With r2SCAN, we obtain for Li₂CaSe₂ [P3̄m1, no. 164] an enthalpy of formation of -1.80 eV/atom. Calculations on BaNa₂Mg [Fm3̄m, no. 225] with PBEsol yield an enthalpy of formation of 0.07 eV/atom. With r2SCAN, we obtain for AlInF₄ [C2/c, no. 15] an enthalpy of formation of -3.18 eV/atom. Calculations on Cs₃AuIBr [Imm2, no. 44] with AM05 (remark: doubtful: it includes the strain energy of another functional's geometry) yield a mixing enthalpy with respect to Immm Cs₃AuI₂ and Immm Cs₃AuBr₂ of 3.359 meV atom⁻¹. With HSE06+D3, we obtain for InBrI2 [Cm] (remark: without LO-TO splitting) a highest optical phonon frequency at Γ of 252 1/cm. With vdW-DF3-opt2, we obtain for Zr₃C₂ [P3̄m1, no. 164] a c33 of 237.9 GPa, a c44 of 29.86 GPa, a Poisson's ratio (Voigt–Reuss–Hill average) of 0.317, a v_L (polycrystal) of 6.007 km s⁻¹, a polycrystalline transverse sound velocity of 3.112 km s⁻¹ and a Debye temperature derived from elastic moduli of 416.3 K. Calculations on In2Ga4AlAsSb6 [Cm] with r2SCAN yield an avg. distance from Ga to its 4 NNs of 2.647 Å and an avg. distance from In to its 4 NNs of 2.789 Å. Calculations on Zr2SnS3Se3 [P3m1] with r2SCAN+D3(BJ) yield an electron band mass of 0.47 m0. With mBJ, we obtain for CsVN₂ [Fd3̄m, no. 227] a computed E_gap of 0.91 eV. Calculations on GaAl₆Sb₇ [I4̄m2, no. 119] with r2SCAN yield a cell parameter a of 4.373 Å, a cell parameter along the c axis of 43.03 Å, a ρ_calc of 4.374 g/cc and a ⟨d_NN⟩ of 2.672 Å. Calculations on RbIrSe₂ [R3m, no. 160] with PBEsol yield a Debye temperature derived from elastic moduli of 240.6 K. Calculations on Pb₅Si₃ [Cm, no. 8] with rev-vdW-DF2 yield a DOS near E_F (about ±0.2 eV) of 0.188 states/eV per atom. With LDA, we obtain for CdZnSe₂ [R3m, no. 160] a computed E_gap of 0.43 eV. Experimentally, CdZnSe2 (alloy, F-43m) has a band gap of 2.1 eV (experimental value quoted from Adachi's 2009 compilation). Calculations on Ge2Sn3Si2C [Amm2] with PBEsol yield a DOS near E_F (about ±0.4 eV) of 0.297 states/eV per atom and a maximum phonon frequency at Γ (simulation cell) of 491.4 1/cm. With BEEF-vdW, we obtain for RuPt₅ [C2/m, no. 12] a DOS near E_F (about ±0.2 eV) of 1.572 states/eV per atom. With HSE06+D3(BJ), we obtain for SnPt₃S₈ [P3̄m1, no. 164] a mean atomic volume of 18.1 Å3/atom. With BLYP, we obtain for Ta7Pt [I4/mmm] a computed E_gap of 0.00 eV. With PET-OMat-S+D3(BJ) (machine-learned potential), we obtain for Sb₃InSe₂S₂Te₂ [Cm, no. 8] (remark: without LO-TO splitting) a highest optical phonon frequency at Γ of 242 1/cm. Calculations on chalcopyrite ZnSnN2 [I-42d] (at 7.5 GPa) with ωB97X yield a computed E_gap of 6.14 eV. With rigid-ion Morse (force field), we obtain for ZrTi2O6 [Cm] (at 5 GPa) (remark: doubtful) a mean atomic volume of 11.5 Å3/atom. Calculations on ZrSn₂Se₆ [C2/m, no. 12] (constrained to the ZrSn₂S₆ lattice) with rVV10 yield a ⟨d_NN⟩ of 2.699 Å and an average Se-site bond length (3 nearest neighbors) of 2.714 Å. Calculations on HfPb2GeO8 [Immm] with PBEsol yield a mean atomic volume of 12.5 Å3/atom. With PBEsol, we obtain for NaLi₂BiBr₆ [R3, no. 146] a bulk elastic modulus of 21 GPa. With PET-OMat-S (machine-learned potential), we obtain for MnAlSi [I4/mmm, no. 139] a c44 of 10.29 GPa and a Poisson's ratio (Voigt–Reuss–Hill average) of 0.359.